Computed values

Compound & Space group & System & Functional & Remark & Result & expt. \\
\hline
Ir2CrMnLaAs12 & P-1 & - & DFT (PBE) & doubtful: the average over energy may be far from the value at the Fermi level itself, and can even change the other way & spin polarisation near the Fermi level -61.76 % & - \\
Lu & P63/mmc & - & PBE+SOC & - & volume 29.0 Å³ per atom & volume 29.50 Å³/atom (diffraction) \\
NbLi3O4 & Pnma & - & DFT (PBEsol) & - & calculated smallest direct gap 5.185 eV & - \\
Zr2InRbO6 & I-42m & 2 GPa & HSE06@PBE & - & calculated band gap 3.20 eV & - \\
double perovskite RuLa2LiO6 & - & biaxially strained by +1.5% in the (100) plane & DFT (PBE) & not the ground state & lattice constant a 5.546 Å; lattice constant b 5.864 Å; lattice constant c 9.759 Å; density 6.217 g/cm³; mean distance to the nearest neighbour 2.079 Å; shortest distance from Ru to its first shell of neighbours 1.973 Å & RuLa2LiO6 (P21/c): a = 5.556, b = 5.598 Å (powder, 300 K, neutron diffraction, on the paper's own axes) \\
TiSiC2 & R3m & in the unit cell of NbSiC2 & DFT (PBEsol) & - & mean distance to the nearest neighbour 1.961 Å; mean distance from the Ti site to its 4 nearest neighbours 2.047 Å & - \\
Zn3Ga2O6 & R3m & +2% biaxial strain in the (0001) plane & DFT (PBE) & - & volume 11.9 Å³ per atom & - \\
TiLuSeO6 & P312 & 4 GPa & DFT (PBE) & - & lattice constant a 5.052 Å; lattice constant c 4.667 Å; density 6.405 g/cm³; mean distance to the nearest neighbour 1.953 Å; shortest distance from Ti to its first shell of neighbours 1.960 Å; longest distance from Ti to its first shell of neighbours 1.960 Å & - \\
CuAu-ordered Ga2PAs & - & - & PET-OMat-S (machine-learned potential) & - & volume 22.3 Å³ per atom & - \\
AgRb2Sb & Cmcm & biaxially strained by -0.8% in the (100) plane & DFT (PBEsol) & doubtful & hole mass (harmonic mean over directions) 2.515 m_e & - \\
Al6Te3SeS2 & - & two-dimensional structure & r2SCAN meta-GGA & - & mean distance to the nearest neighbour 2.452 Å; height between the outermost atoms 5.384 Å; lattice constant a 3.875 Å; lattice constant b 19.94 Å; mean distance from the Al site to its 4 nearest neighbours 2.534 Å & - \\
MgLiH2 & P4/mmm & 10 GPa & DFT (PBEsol) & - & lattice constant a 3.594 Å; lattice constant c 2.952 Å; density 1.448 g/cm³; mean distance to the nearest neighbour 1.929 Å & - \\
CoRbS2O8 & C2/m & - & PBE+U & - & volume 15.9 Å³ per atom & - \\
FeCl2 & R-3m & - & r2SCAN+rVV10 & - & magnetic moment 1.33 μB per atom & saturation moment per atom 1.467 μB (single crystal, in a saturating field, 4.2 K, saturation magnetisation above the metamagnetic transition) \\
Ti2N2O & Cmc21 & - & DFT (PBE) & - & density 2.779 g/cm³; mean distance to the nearest neighbour 1.860 Å; lattice constant a 10.10 Å; lattice constant b 6.051 Å; lattice constant c 5.466 Å; mean distance from the Ti site to its 4 nearest neighbours 1.896 Å & - \\
SnSi5C6 & P3m1 & biaxially strained by +2.4% in the (0001) plane & GFN1-xTB (tight binding) & - & volume 12.1 Å³ per atom & - \\